First-principles data

Calculations on PbSnSSe (R3m, no. 160) (+1% (0001) biaxial strain) with optB88-vdW yield an atomic volume of 28.8 Å^3/atom.
Calculations on B20 CoSi (P213) (+0.5% biaxial strain in the (001) plane) with PET-OMat-S (machine-learned potential) (remark: without LO-TO splitting) yield a highest Γ-point phonon frequency of 424 cm⁻¹. As measured, unstrained CoSi (P213) has a highest zone-centre phonon of 420 cm⁻¹ (single crystal, infrared reflectivity).